First-principles data

We ran GGA-PBE on rhombohedral ScZnInO₄ (space group R3m) (shear strain of +3% between the [0001] and [11̄00] directions) and found that its mean NN distance is 2.054 Å, its shortest center-to-vertex distance in the O coordination polyhedron is 1.985 Å and its longest O–X distance (X = first-shell neighbor) is 2.267 Å.

We ran HSE06@PBE on rhombohedral ordered Cd₀.₅Mg₀.₅S (space group R3m) and found that its calculated minimum vertical band gap is 2.759 eV.

We ran PET-MAD-S 1.6+D3(BJ) (machine-learned potential) on hexagonal AlBN₂ (space group P6̄m2) and found that its cell volume per atom is 12.8 Å3/atom.

We ran RPBE on monoclinic TiSiO₄ (titanium orthosilicate) (space group C2) and found that its calculated minimum vertical band gap is 4.008 eV.

When trigonal Ba₂SrTi₃O₉ (space group P3̄m1) is calculated with GGA-PBEsol, the cell volume per atom is 12.3 Å3/atom.

We ran GGA-PBEsol on trigonal Sc₅GaN₆ (space group P3̄m1) and found that its cell volume per atom is 10.8 Å3/atom.

When rhombohedral YSc₂AlN₄ (space group R3m) is calculated with GGA-PBE, the cell volume per atom is 11.5 Å3/atom.

When cubic Nb₆CoCu (space group Pm3̄) (+0.8% axial strain in the [001] direction) is calculated with r²SCAN, the cell volume per atom is 16.4 Å3/atom.

We ran RPBE on YMnSi (space group P4/nmm) and found that its electronic density of states near the Fermi level (within about 0.2 eV) is 0.664 states/eV per atom, its spin polarization near the Fermi level is -46.33 % and its highest spin magnetic moment among all atomic sites is 2.313 Bohr magnetons.

We ran MACE-MPA-0 (machine-learned potential) on tetragonal CdZn₃O₂Te₂ (space group P4̄m2) and found that its cell volume per atom is 20.5 Å3/atom.

We ran DFT-LDA on orthorhombic MoPtNi (space group Imm2) (remark: without LO-TO splitting) and found that its ω_max(Γ) is 236 cm-1.

When trigonal VZrS₂Se₂ (space group P3̄m1) is calculated with PBE+D3(BJ), the magnetic moment per atom is 0.18 μB per atom.

When tetragonal WNb₃ (space group P4/mmm) (+1.6% (100) biaxial strain, out-of-plane dimension fixed) is calculated with PET-OMat-S (machine-learned potential) (remark: without LO-TO splitting), the ω_max(Γ) is 222 cm-1.

We ran r²SCAN on BaSnF6 (space group R-3) (+0.75% biaxial strain in the (0001) plane) and found that its calculated minimum vertical band gap is 6.247 eV.

We ran GGA-PBE on hexagonal NbN (niobium(III) nitride) (space group P6₃mc) (remark: doubtful: it includes the strain energy of another functional's geometry) and found that its formation energy is -0.78 eV per atom. As measured, NbN (phase not stated) has a formation enthalpy of -236.4 kJ/mol (298.15 K).

When tetragonal CaCoNiAs₂ (space group I4̄m2) (under biaxial strain of +2% in the (110) plane) is calculated with RPBE, the electronic density of states near the Fermi level (within about 0.2 eV) is 0.719 states/eV per atom, the spin polarization near the Fermi level is -28.85 % and the highest spin magnetic moment among all atomic sites is 0.718 Bohr magnetons.

When double perovskite caesium silver indium bromide is calculated with PBE+D3(BJ), the formation energy is -1.52 eV per atom.

When orthorhombic HfF₂I₂ (space group Cmmm) (-0.8% axial strain in the [100] direction) is calculated with PBE+D3(BJ), the lattice parameter a is 4.109 Å, the unit-cell edge length b is 18.06 Å, the lattice parameter c is 4.139 Å, the ρ is 5.086 g/cm³, the mean NN distance is 2.328 Å and the shortest center-to-vertex distance in the F coordination polyhedron is 2.054 Å.

When SnSe2 (space group P6222) is calculated with GGA-PBEsol, the cell volume per atom is 42.2 Å3/atom. Experimentally, SnSe2 (P-3m1) has a volume of 25.74 Å³/atom (diffraction).

We ran HSE on orthorhombic Sc₂InN₃ (space group Immm) (shear strain of +6.75% between the [100] and [010] directions) and found that its calculated minimum vertical band gap is 2.798 eV.

When hexagonal BaMnS₃ (space group P6₃/mmc) is calculated with GGA-PBEsol, the magnetic moment per atom is 0.59 μB per atom.

When a nanosheet of GaBCO is calculated with HSE, the calculated bandgap is 2.76 eV.

When monoclinic Si₅C₃ (space group Pm) (at 6 GPa) is calculated with GFN1-xTB (tight binding), the electronic density of states near the Fermi level (within about 0.2 eV) is 0.238 states/eV per atom.

When SnCSi2O8 (space group C2) is calculated with MACE-MPA-0 (machine-learned potential) (remark: without LO-TO splitting), the ω_max(Γ) is 1108 cm-1.